| Crystal | Symmetry | Functional | Result | lab value |
|---|---|---|---|---|
| La6Pd13Zn4 | Im-3m | r2SCAN meta-GGA | bulk modulus 106 GPa | - |
| Na2 Se2 Zn1 | Ibam | HSE06 hybrid DFT | theoretical band gap 2.81 eV | band gap 2.9 eV (powder, diffuse reflectance) |